DFT results

- In2Te (space group Cmcm, #63), P = 4 GPa: r²SCAN a-axis length 4.239 Å, b-axis lattice constant 12.84 Å, c-axis length 6.126 Å, calculated density 7.116 g/cm³, ⟨dNN⟩ 3.007 Å, shortest In nearest-neighbour distance 3.003 Å [experiment: In2Te (phase not stated) at ambient pressure: density 6.47 g/cm³]
- Cs2AuBi (space group Cmcm, #63), (100)-plane biaxial strain: -3%: HSE06 a-axis length 12.15 Å, b-axis lattice constant 7.865 Å, c-axis length 7.269 Å, calculated density 6.421 g/cm³, ⟨dNN⟩ 3.193 Å, shortest Bi nearest-neighbour distance 2.734 Å
- Rh2ZnPdBi8 (space group I4/mmm, #139): GGA-PBEsol a-axis length 6.723 Å, c-axis length 13.50 Å, calculated density 11.15 g/cm³, ⟨dNN⟩ 2.891 Å
- FeCo4Ni2 (space group R3m): GGA-PBEsol a-axis length 2.450 Å, c-axis length 42.30 Å, calculated density 9.264 g/cm³, ⟨dNN⟩ 2.444 Å, shortest Ni nearest-neighbour distance 2.450 Å, longest Ni bond length in the first coordination shell 2.466 Å
- Ce3Ni2B2N3 (space group I4/mmm), +0.5% biaxial strain in the (001) plane: r²SCAN a-axis length 3.581 Å, c-axis length 20.13 Å, calculated density 7.736 g/cm³, ⟨dNN⟩ 2.015 Å, shortest N nearest-neighbour distance 1.466 Å, longest N bond length in the first coordination shell 2.564 Å [experiment: unstrained Ce3Ni2B2N3 (I4/mmm): a = 3.57, c = 20.25 Å (295 K, X-ray powder diffraction)]
- Sr3CaAu6Ag2 (space group F222, #22), P = 1 GPa: r²SCAN a-axis length 7.565 Å, b-axis lattice constant 9.494 Å, c-axis length 16.34 Å, calculated density 9.624 g/cm³, ⟨dNN⟩ 2.893 Å, shortest Ca nearest-neighbour distance 3.244 Å
- GeFe2O4 (space group Fd-3m, #227), (111)-plane biaxial strain: -1%: r²SCAN a-axis length 8.373 Å, calculated density 5.622 g/cm³, ⟨dNN⟩ 1.872 Å, shortest Fe nearest-neighbour distance 2.106 Å, longest Fe bond length in the first coordination shell 2.128 Å, lattice strain perpendicular to the (111) planes 1.491 % [experiment: unstrained GeFe2O4 (spinel, Fd-3m): a = 8.411 Å (normal spinel), density 5.55 g/cm³]
- Hf3S5Te (space group P3m1, #156), (0001)-plane biaxial strain: +3.6%: r2SCAN+D3(BJ) a-axis length 3.799 Å, c-axis length 17.82 Å, calculated density 6.138 g/cm³, ⟨dNN⟩ 2.601 Å, shortest S nearest-neighbour distance 2.537 Å, longest S bond length in the first coordination shell 2.577 Å
- A15 Nb3Ir, -0.5% strain applied along the [111] axis: r²SCAN a-axis length 5.144 Å, calculated density 11.49 g/cm³, ⟨dNN⟩ 2.647 Å, shortest Ir nearest-neighbour distance 2.870 Å, longest Ir bond length in the first coordination shell 2.881 Å, mean lateral strain ε_lat 0.168 % [experiment: unstrained Nb3Ir (A15, Pm-3n): a = 5.133 Å; unstrained Nb3Ir (Pm-3n): density 11.52 g/cm³]
- CoPdNi2Si4 (space group Pm, #6), (001)-plane biaxial strain: +3%: r²SCAN a-axis length 5.450 Å, b-axis lattice constant 3.357 Å, c-axis length 5.653 Å, calculated density 6.343 g/cm³, ⟨dNN⟩ 2.301 Å, shortest Si nearest-neighbour distance 2.246 Å
- Ni3Ga (space group I4/mmm, #139), -0.75% strain applied along the [110] axis: r²SCAN a-axis length 3.625 Å, c-axis length 6.719 Å, calculated density 9.246 g/cm³, ⟨dNN⟩ 2.471 Å, shortest Ga nearest-neighbour distance 2.471 Å, longest Ga bond length in the first coordination shell 2.571 Å
- CuMoO4 (space group Cmcm, #63): r²SCAN a-axis length 5.642 Å, b-axis lattice constant 9.203 Å, c-axis length 5.901 Å, calculated density 4.845 g/cm³, ⟨dNN⟩ 1.807 Å
- MgHfN2 (space group P3m1), -1.5% biaxial strain in the (11-20) plane: HSE06 a-axis length 3.220 Å, c-axis length 5.348 Å, calculated density 7.887 g/cm³, ⟨dNN⟩ 2.048 Å, shortest Mg nearest-neighbour distance 1.986 Å, longest Mg bond length in the first coordination shell 2.143 Å
- inverse spinel Mg2TiO4 (space group Imma), -3% biaxial strain in the (010) plane: GGA-PBEsol a-axis length 5.752 Å, b-axis lattice constant 6.080 Å, c-axis length 8.219 Å, calculated density 3.709 g/cm³, ⟨dNN⟩ 1.940 Å, shortest Mg nearest-neighbour distance 1.941 Å [experiment: unstrained Mg2TiO4 (cubic, Fd-3m): density 3520 kg/m³]
- Co3Pt2PdNi2 (space group Pmmm, #47), -1.2% strain applied along the [001] axis: r²SCAN a-axis length 3.673 Å, b-axis lattice constant 3.698 Å, c-axis length 7.423 Å, calculated density 13.03 g/cm³, ⟨dNN⟩ 2.563 Å, shortest Pt nearest-neighbour distance 2.552 Å
- K4Au2PBi (space group Amm2), +1% uniaxial strain along [100]: HSE06 a-axis length 6.729 Å, b-axis lattice constant 10.35 Å, c-axis length 7.577 Å, calculated density 4.973 g/cm³, ⟨dNN⟩ 2.953 Å, shortest K nearest-neighbour distance 3.423 Å
- Nb4ReMo (space group Cmmm, #65), P = 3 GPa: r²SCAN a-axis length 4.533 Å, b-axis lattice constant 9.747 Å, c-axis length 4.536 Å, calculated density 10.83 g/cm³, ⟨dNN⟩ 2.756 Å, shortest Mo nearest-neighbour distance 2.755 Å
- TlFeMo2O8 (space group P-3m1): PBE+U a-axis length 5.761 Å, c-axis length 7.615 Å
- Ca2Au2Ga3Al (space group Cm): r²SCAN a-axis length 10.33 Å, b-axis lattice constant 4.464 Å, c-axis length 6.806 Å, calculated density 7.518 g/cm³, ⟨dNN⟩ 2.730 Å, cell angle beta (conventional cell) 90.42 deg
- TiTaNbMo6 (space group P312, #149), (0001)-plane biaxial strain: +1.5%: r²SCAN a-axis length 7.854 Å, c-axis length 2.752 Å, calculated density 10.14 g/cm³, ⟨dNN⟩ 2.743 Å, shortest Mo nearest-neighbour distance 2.739 Å, longest Mo bond length in the first coordination shell 2.792 Å
- LiSc2BiO6 (space group R3, #146), R3 ordering, 75% unlike pairs: HSE06 a-axis length 5.355 Å, c-axis length 14.37 Å, calculated density 5.608 g/cm³, ⟨dNN⟩ 2.060 Å
- spinel CuInSnS4 (space group Imma, #74): r²SCAN a-axis length 7.426 Å, b-axis lattice constant 7.462 Å, c-axis length 10.51 Å, calculated density 4.850 g/cm³, ⟨dNN⟩ 2.397 Å [experiment: CuInSnS4 (cubic, Fd-3m): density 4.86 g/cm³ (direct density measurement)]
- IrCo2NiSi4 (space group Pmmm): r²SCAN a-axis length 3.201 Å, b-axis lattice constant 3.783 Å, c-axis length 7.468 Å, calculated density 8.834 g/cm³, ⟨dNN⟩ 2.427 Å
- TaTi2Se6 (space group C2/m, #12), (001)-plane biaxial strain: -3.6%: r2SCAN+D3(BJ) a-axis length 15.60 Å, b-axis lattice constant 3.392 Å, c-axis length 7.840 Å, calculated density 6.316 g/cm³, ⟨dNN⟩ 2.541 Å, shortest Ti nearest-neighbour distance 2.523 Å